DFT results

* MoPt$_{2}$ in Immm, no. 71: PBE cell volume per atom 15.4 Å3/atom; vs expt.: volume 15.06 Å³/atom (diffraction)
* ordered Sn$_{0.5}$Ge$_{0.5}$Se in Pm, no. 6: PBEsol cell volume per atom 24.8 Å3/atom
* zinc-blende GaAs in F-43m: LDA cell volume per atom 22.2 Å3/atom; vs expt.: volume 22.59 Å³/atom (diffraction)
* Ba$_{2}$BiTaO$_{6}$ in Amm2, no. 38, starting from the Amm2 structure: PBEsol cell volume per atom 16.7 Å3/atom
* Pb$_{2}$BiNbO$_{6}$ in Amm2, no. 38, (010) in-plane biaxial strain of -2%: r2SCAN cell volume per atom 16.6 Å3/atom
* NaTiSSe in Pmm2: LDA cell volume per atom 24.7 Å3/atom
* CaMnGeO5 in C2/c: PBE+U cell volume per atom 11.9 Å3/atom
* CeZrNi4 in F-43m, +3% uniaxial strain along [111]: SevenNet-0 (machine-learned potential) cell volume per atom 14.8 Å3/atom
* B$_{4}$N$_{3}$P in Pmm2, no. 25, uniaxially strained by +2.4% along [010]: PET-MAD-S 1.6 (machine-learned potential) cell volume per atom 7.3 Å3/atom
* HfZrTi$_{2}$O$_{8}$ in Pmmm, no. 47: r2SCAN cell volume per atom 11.6 Å3/atom
* Pt$_{2}$Ge in P6$_{3}$/mmc, no. 194, pressure: 15 GPa: PBEsol cell volume per atom 14.2 Å3/atom
* orthorhombic tin(II) selenide in Pnma, no. 62: rev-vdW-DF2 cell volume per atom 27.3 Å3/atom; vs expt.: SnSe (Fm-3m): volume 27.27 Å³/atom (diffraction)
* diamond (carbon), uniaxially strained by +3% along [001]: Tersoff (force field) cell volume per atom 5.8 Å3/atom; vs expt.: unstrained C (Fd-3m): volume 5.67 Å³/atom (323 K, diffraction)
* Hg$_{3}$Zn$_{3}$STe$_{5}$ in P3m1, no. 156: PBEsol+D3(BJ) cell volume per atom 29.3 Å3/atom
* YMn12B6 in R-3m, no. 166: PBE cell volume per atom 10.3 Å3/atom
* TaNbMoP$_{3}$ in Amm2, no. 38: PBEsol cell volume per atom 15.1 Å3/atom